Computed values

CaEuSi2N4 [I-4]
functional: DFT-r2SCAN
average volume per atom: 12 Å³/atom

Mn2Ga [P4/nmm, No. 129]
functional: DFT-r2SCAN
average volume per atom: 15 Å³/atom

CoGa2 [P4/mmm, No. 123]
functional: DFT-r2SCAN
average volume per atom: 14 Å³/atom

KHSO4 [P212121]
functional: r²SCAN+rVV10
average volume per atom: 13 Å³/atom
observed: KHSO4 (Pbca): volume 13.95 Å³/atom (diffraction)

CsTaSe3 [P63mc, No. 186]
functional: DFT-PBE
average volume per atom: 33 Å³/atom

NaBS2O8 [I-4, No. 82]
functional: DFT-r2SCAN
average volume per atom: 11 Å³/atom

Cs2BeTi3O8 [P-4m2, No. 115]
functional: DFT-r2SCAN
average volume per atom: 19 Å³/atom

CsHgSb [P-6m2]
functional: HSEsol
average volume per atom: 39 Å³/atom

AcPtP [P63/mmc]
functional: DFT-HSE06
average volume per atom: 23 Å³/atom

hexagonal CsMgCl3 [P63/mmc, No. 194]
functional: r²SCAN0
average volume per atom: 28 Å³/atom

CePt [Cmcm, No. 63]
functional: DFT-PBE
average volume per atom: 24 Å³/atom
observed: volume 23.78 Å³/atom (diffraction)

TlF2 [P4/mmm, No. 123]
functional: DFT-HSE06
average volume per atom: 16 Å³/atom

LiLuO2 [R-3m, No. 166]
functional: PBE0
average volume per atom: 12 Å³/atom

In2Te3 [Imm2, No. 44]
functional: DFT-r2SCAN
average volume per atom: 37 Å³/atom
observed: In2Te3 (F-43m): volume 35.18 Å³/atom (diffraction)

Ca4MgSe3F4 [R-3m, No. 166]
functional: DFT-r2SCAN
average volume per atom: 19 Å³/atom

InOBr [Pmmn, No. 59]
functional: rev-vdW-DF2
average volume per atom: 22 Å³/atom